Simulation summary

formula & space group & method & formation energy [eV/atom] & lab value \\
\hline
Cs$_{2}$Sb & No. 62 & vdW-DF2 & -0.52 & - \\
α-CaH$_{2}$ & - & OFR2 & -0.64 & formation enthalpy -186.3 kJ/mol (298 K) \\
Cr$_{2}$N & No. 162 & revTPSS & -0.39 & formation enthalpy -25.2 kcal/mol, or -0.364 eV/atom (hexagonal) \\
AsSeI & P21/c & OFR2 & -0.18 & - \\
Tl2O3 & Ia-3 & LAK & -0.75 & formation enthalpy -390.37 kJ/mol (298 K) \\
wurtzite ZnS & No. 186 & PBE0 & -0.98 & ZnS (sphalerite, F-43m): formation enthalpy -202.9 kJ/mol, or -1.051 eV/atom (298 K) \\
zinc-blende AlP & - & vdW-DF-cx & -0.62 & formation enthalpy -164.4 kJ/mol (zincblende, 298.15 K) \\
tetragonal LaC2 & I4/mmm & rVV10 & -0.25 & formation enthalpy -17 kcal/mol, or -0.246 eV/atom (298 K) \\
NaGe$_{3}$P$_{3}$ & No. 26 & AM05 & -0.17 & - \\
Ruddlesden-Popper Sr$_{2}$TiO$_{4}$ & - & r²SCAN+D3 & -3.40 & formation enthalpy -2288 kJ/mol (298 K, Kubaschewski's thermochemical tables) \\
vacancy-ordered double perovskite Cs2SnBr6 & Fm-3m & r²SCAN0 & -1.50 & - \\
FeGa$_{3}$ & No. 136 & HSEsol & 0.00 & formation enthalpy -99.2 kJ/mol (powder, 298 K, direct synthesis calorimetry) \\
BiTeI & No. 156 & r²SCAN-L & -0.42 & formation enthalpy -82.58 kJ/mol (298 K, EMF data of Aliev and Babanly 2008) \\
YNiC$_{2}$ & No. 38 & MS2 & -0.31 & - \\
LaPd2As2 & I4/mmm & optB86b-vdW & -0.92 & - \\
antifluorite Li2Se & Fm-3m & r²SCANh & -1.46 & formation enthalpy -434.1 kJ/mol (298.15 K) \\